Calculated properties

compound & symmetry & lab value & theory & atomic volume [A^3/atom] \\
\hline
rhombohedral TaTe$_{2}$H & R3m & - & HSE06+D3 & 20 \\
hexagonal lithium beryllium phosphide LiBeP & P6$_{3}$/mmc & LiBeP (P4/nmm): volume = 13.15 Å³/atom (diffraction) & TPSS & 12 \\
orthorhombic Al$_{4}$N$_{2}$AsSb & Pmm2 & - & DFT-r2SCAN & 16 \\
rhombohedral titanium molybdenum carbide TiMoC & R$\bar{3}$m & - & HISS & 12 \\